Computed values

DFT-PBEsol run on CsLi2P [R-3m] finished: elastic constant C13 = 0.39 GPa, elastic constant C33 = 44.45 GPa, elastic constant C44 = 4.97 GPa, Poisson's ratio (Hill average) = 0.231
DFT-HSE06 run on Cu2GaSbSe4 [I-42m] finished: computed smallest direct gap = 1.239 eV
PBEsol+SOC run on BaFeO3 [Pm-3m], -0.75% biaxial strain parallel to (001) finished: magnetic moment = 0.69 μB per atom; vs experimental value: unstrained BaFeO3 (cubic perovskite, Pm-3m): saturation moment per atom = 0.7 μB (powder, in a saturating field, magnetisation)
B3PW91 run on Ba2LaRuO6 [P-1], at p = 8 GPa (remark: not the ground state) finished: magnetic moment = 0.30 μB per atom